Calculated properties

Crystal, Space group, Case, Theory, Remark, Result, measured
LuYH₄, "P4/mmm, #123", (1+1) SL, r²SCAN, -, mass density 6.718 g/cm³; mean nearest-neighbour distance 2.186 Å; lattice constant a 3.600 Å; c 5.111 Å; mean nearest-neighbour (NN) distance of lutetium for a coordination number of 8 2.176 Å; mean nearest-neighbour (NN) distance of yttrium for a coordination number of 8 2.240 Å, -
PtCoY₂B, "P4/mmm, #123", -, MACE-MPA-0 (machine-learned potential), -, lowest optical phonon frequency at Γ (imaginary shown as negative) -43.65 cm⁻¹, -
Al₂InAs₃, "Imm2, #44", -3.6% isotropic strain within the (001) plane, PET-MAD-S 1.6 (machine-learned potential), -, atomic volume 23.7 Å³ per atom, -
PtCaBr₆, "R3̄, #148", -, PET-OMat-S (machine-learned potential), -, atomic volume 30.3 Å³ per atom, -
SnCd₃S₄, "P4/mmm, #123", -, GGA-PBEsol, -, lowest optical phonon frequency at Γ (imaginary shown as negative) 42.91 cm⁻¹, -
Al₂MnV, "F4̄3m, #216", "-3% [110] uniaxial strain, lateral dimensions fixed", GGA-PBEsol, without LO-TO splitting, highest Γ-point phonon frequency 448 cm⁻¹, -
3R-silver indium oxide, -, -, HSEsol, -, computed lowest direct bandgap 2.608 eV, "smallest direct gap 3.0 eV (3-layer polytype, powder, diffuse reflectance)"
K₂HSCl, "P2₁/m, #11", -, vdW-DF3-opt1, -, formation energy from the elements -1.39 eV atom⁻¹, -
Al4PAsSb2, Amm2, -, mBJ, -, reciprocal of the direction-averaged inverse hole effective mass 0.280 mₑ, -
AlAgSiO₄, "I4̄, #82", -, r²SCAN, without LO-TO splitting, highest Γ-point phonon frequency 975 cm⁻¹, -
SrBa₂As₂, "P3̄m1, #164", -, SOGGA, -, lowest optical phonon frequency at Γ (imaginary shown as negative) 70.83 cm⁻¹, -
CaIrSn, P4/nmm, -, HSE, -, atomic volume 23.1 Å³ per atom, -
AlGaNSb, "P4̄m2, #115", -, r²SCAN, -, lowest optical phonon frequency at Γ (imaginary shown as negative) -64.90 cm⁻¹, -
Ba5In, P4/mmm, -, MACE-MPA-0 (machine-learned potential), -, atomic volume 54.8 Å³ per atom, -
ULi₃O₄, "I4/mmm, #139", -, TASK, -, largest atomic spin magnetic moment 1.156 Bohr magnetons, -
Ga₂Pd₂ScBa, "P3̄m1, #164", -, HSE, -, average DOS within approximately ±0.2 eV of the Fermi level 0.593 states/eV per atom; isotropic shear modulus μ (Hill approximation) 10.52 GPa; aggregate Young's modulus Y (VRH) 29.91 GPa; elastic modulus C11 113.2 GPa; elastic modulus C12 65.23 GPa; elastic modulus C13 38.17 GPa, -
AuRb₂Cs₂I₂Br, "Cmmm, #65", -, r²SCAN, doubtful, reciprocal of the direction-averaged inverse hole effective mass 3.341 mₑ, -
OsRb₂O₂F₄, "C2/m, #12", sheared by +2.25% between the [010] and [100] axes, r²SCAN, without LO-TO splitting, highest Γ-point phonon frequency 955 cm⁻¹, -
Mg2SiO4, I-42d, at 1.5 GPa, rigid-ion Morse (force field), -, atomic volume 11.5 Å³ per atom, Mg2SiO4 (Pnma) at ambient pressure: volume 10.37 Å³/atom (diffraction)
2H-ScCuO2, P63/mmc, -1% uniaxial strain along [0001], r²SCAN, -, lattice constant a 3.228 Å; c 11.24 Å; mass density 4.601 g/cm³; mean nearest-neighbour distance 1.886 Å; d_min(O–first shell) 1.810 Å; maximum first-shell bond length around oxygen 1.810 Å, "unstrained ScCuO2 (P63/mmc): a = 3.216, c = 11.407 Å (100 K, diffraction)"
NiSrSiN, "P4/nmm, #129", -, SevenNet-0 (machine-learned potential), doubtful: it relaxed to a cell whose proportions differ from the given one's by over 8%, formation energy from the elements -0.70 eV atom⁻¹, -
Sr3Sc2O5S, P4/mmm, +2.25% biaxial strain in the (001) plane, r²SCAN, -, "strain-induced change in total energy 11.90 meV per atom; average in-plane normal stress (+ tensile, − compressive) 5.096 GPa", -
Al₃AgTi₂, "R3̄m, #166", -, HSE, -, average DOS within approximately ±0.2 eV of the Fermi level 0.283 states/eV per atom; degree of spin polarisation around E_F -50.64 %; isotropic shear modulus μ (Hill approximation) 79.07 GPa; aggregate Young's modulus Y (VRH) 194.1 GPa; elastic modulus C11 220.9 GPa; elastic modulus C12 66.29 GPa, -
HgLi₂SiS₂Se₂, "C2, #5", -, rev-vdW-DF2, -, formation energy from the elements -0.84 eV atom⁻¹, -